First-principles data

Experiment gives PdGe (Pnma) a volume of 15.75 Å³/atom (diffraction). We ran r2SCAN+D3 on MnP-type PdGe and found that its cell volume per atom is 15.9 Å³ per atom.

We ran RPBE on Fe2Ge3 (iron germanide) (space group P-4c2) and found that its cell volume per atom is 14.2 Å³ per atom.

As measured, ScPd (Pm-3m) has a volume of 17.69 Å³/atom (diffraction). When intermetallic ScPd (space group Pm-3m) is calculated with MS2, the cell volume per atom is 17.8 Å³ per atom.

Measurements on CsHoZnTe3 (Cmcm) find a volume of 35.31 Å³/atom (153 K, diffraction). We ran r2SCAN meta-GGA on CsHoZnTe3 (cesium holmium zinc telluride) (space group Cmcm) and found that its cell volume per atom is 36.6 Å³ per atom.

In experiments on InBr (Cmcm), the volume is 32.67 Å³/atom (diffraction). When InBr (indium bromide) (space group Cmcm) is calculated with revPBE+D3, the cell volume per atom is 31.6 Å³ per atom.

Experimentally, MnCr2S4 (Fd-3m) has a volume of 18.45 Å³/atom (diffraction). We ran SCAN on spinel MnCr2S4 (space group Fd-3m) and found that its cell volume per atom is 18.2 Å³ per atom.

In experiments on As (R-3m), the volume is 21.30 Å³/atom (4 K, diffraction). We ran revPBE on alpha-As (remark: it relaxed far from the starting structure) and found that its cell volume per atom is 46.3 Å³ per atom.

Experimentally, ZrAg (P4/nmm) has a volume of 19.85 Å³/atom (diffraction). When B11 ZrAg (space group P4/nmm) is calculated with r2SCAN+rVV10, the cell volume per atom is 19.8 Å³ per atom.